| crystal | space group | case | experimental value | method | result |
|---|---|---|---|---|---|
| LiAg2Si | Fm-3m | - | - | PBEsol | c44 67.10 GPa; polycrystalline Poisson's ratio ν (Hill average) 0.319; polycrystalline longitudinal elastic wave velocity vl 4.535 km s⁻¹; transverse sound velocity vt of the polycrystalline aggregate 2.340 km s⁻¹; ΘD (elastic) 318.5 K |
| rutile GeO2 | - | P = 8 GPa | GeO2 (P42/mnm) at ambient pressure: C44 = 161.5 GPa (single crystal, ultrasonics); GeO2 (rutile, P42/mnm) at ambient pressure: Poisson's ratio = 0.256 (293 K, Hill average of single-crystal elastic constants, ultrasonic pulse) | PET-OMAD-S (machine-learned potential) | c44 157.0 GPa; polycrystalline Poisson's ratio ν (Hill average) 0.323 |
| Al2CuRh | P4/mmm | - | - | PET-OMAD-S (machine-learned potential) | c44 103.9 GPa; polycrystalline Poisson's ratio ν (Hill average) 0.317; polycrystalline longitudinal elastic wave velocity vl 5.823 km s⁻¹; transverse sound velocity vt of the polycrystalline aggregate 3.017 km s⁻¹; ΘD (elastic) 427.6 K |
| In2N3Sc | P-3m1 | - | - | PET-OMAD-S (machine-learned potential) | c44 86.89 GPa; polycrystalline Poisson's ratio ν (Hill average) 0.262; polycrystalline longitudinal elastic wave velocity vl 6.552 km s⁻¹; transverse sound velocity vt of the polycrystalline aggregate 3.723 km s⁻¹; ΘD (elastic) 537.0 K |